DFT results

* rhombohedral Sc6Ni12Cu6Ga14Ge (space group R3, no. 146): r2SCAN average volume per atom 13.7 Å^3/atom
* KAg5Te3 (space group P42/mnm): r2SCAN+rVV10 average volume per atom 25.5 Å^3/atom
* SmS (space group Fm-3m): r2SCAN average volume per atom 22.7 Å^3/atom [experiment: volume 23.15 Å³/atom (diffraction)]
* monoclinic GdIn3O6 (space group P21/c, no. 14): r2SCAN average volume per atom 13.2 Å^3/atom
* triclinic Ga7C (space group P1, no. 1): r2SCAN average volume per atom 18.5 Å^3/atom
* orthorhombic ThFeCH (space group Pmmm, no. 47): r2SCAN average volume per atom 13.2 Å^3/atom
* rhombohedral LiY2O2N (space group R3m, no. 160): r2SCAN+rVV10 average volume per atom 13.6 Å^3/atom
* orthorhombic Sb2SiS6 (space group Fdd2, no. 43): r2SCAN average volume per atom 28.3 Å^3/atom
* monoclinic calcium magnesium oxide (CaMgO2) (space group P21/c, no. 14): r2SCAN average volume per atom 12.3 Å^3/atom
* triclinic Cu3Sn2O5 (space group P1, no. 1): HSE06+D3 average volume per atom 13.2 Å^3/atom
* ScZn11 (space group Pm-3m): r2SCAN average volume per atom 15.1 Å^3/atom
* trigonal Ga3Te2 (space group P-3m1, no. 164): r2SCAN+rVV10 average volume per atom 28.5 Å^3/atom
* monoclinic Y3ZrCr6Mn2Al6C6 (space group Cm, no. 8): r2SCAN average volume per atom 13.6 Å^3/atom
* trigonal CuSnP (space group P3m1, no. 156): r2SCAN+rVV10 average volume per atom 18.6 Å^3/atom
* La4CuP4O (space group Cm): r2SCAN+rVV10 average volume per atom 23.2 Å^3/atom
* triclinic WB6 (space group P-1, no. 2): r2SCAN average volume per atom 8.4 Å^3/atom
* La3Rh2Pt (space group Pnma): r2SCAN average volume per atom 24.2 Å^3/atom
* Rb2BeO2 (space group I4/mmm): r2SCAN average volume per atom 20.9 Å^3/atom
* GeWTe3 (space group P1): r2SCAN+rVV10 average volume per atom 27.3 Å^3/atom
* triclinic NiPtGeO5 (space group P-1, no. 2): r2SCAN+U average volume per atom 10.0 Å^3/atom
* Li3NbO3 (space group Pmn21): r2SCAN average volume per atom 9.7 Å^3/atom
* triclinic Cu8Te6F9 (space group P1, no. 1), non-spin-polarized: r2SCAN+rVV10 average volume per atom 18.1 Å^3/atom
* monoclinic YAuRu2O6 (space group Cm, no. 8): r2SCAN average volume per atom 12.8 Å^3/atom
* TeO2 (space group P43212): r2SCAN+D4 average volume per atom 14.7 Å^3/atom [experiment: volume 14.66 Å³/atom (diffraction)]
* rhombohedral antimony telluride (Sb2Te3) (space group R-3m, no. 166): vdW-DF3-opt2 average volume per atom 32.8 Å^3/atom
* MgCr6Sn (space group Cmcm): r2SCAN average volume per atom 15.9 Å^3/atom
* CuMnWO5F (space group Pna21): r2SCAN+U average volume per atom 10.9 Å^3/atom
* SrZr(BO3)2 (space group P-31c): r2SCAN average volume per atom 12.3 Å^3/atom
* monoclinic MgMn2N2 (space group C2/m, no. 12): r2SCAN average volume per atom 10.5 Å^3/atom
* rhombohedral NaPb (space group R-3m, no. 166): r2SCAN+rVV10 average volume per atom 31.5 Å^3/atom [experiment: NaPb (I41/acd): volume 31.04 Å³/atom (diffraction)]
* triclinic CaNb2S6 (space group P-1, no. 2): r2SCAN average volume per atom 21.9 Å^3/atom
* rhombohedral MgZnFe4O8 (space group R3m, no. 160): r2SCAN+U average volume per atom 10.6 Å^3/atom